We ran HSE06 on Al3InS4Se2 [Cm] and found that its volume per atom is 26 Å³ per atom. We ran r2SCAN+D4 on Al4As3Ga2P3 [P3m1] and found that its volume per atom is 21 Å³ per atom. We ran HISS on Ga2NSb [Pmc2_1] (+1.2% uniaxial strain parallel to [100]) and found that its volume per atom is 18 Å³ per atom. When Ta2AlCo5 [C222] (+1.2% uniaxial strain along [100]) is calculated with PBEsol, the volume per atom is 12 Å³ per atom. We ran r2SCAN on chalcopyrite AgInSe2 [I-42d] (-4.5% uniaxial strain along [110]) and found that its volume per atom is 28 Å³ per atom. As measured, unstrained AgInSe2 (I-42d) has a volume of 27.27 Å³/atom (diffraction). When CSiSn2 [P3m1] (+2% uniaxial strain parallel to [0001]) is calculated with PBEsol, the volume per atom is 21 Å³ per atom. When AlGa4InSb6 [P3m1] is calculated with rev-vdW-DF2, the volume per atom is 31 Å³ per atom. We ran r2SCAN on Au3Zn2 [I4/mmm] and found that its volume per atom is 16 Å³ per atom.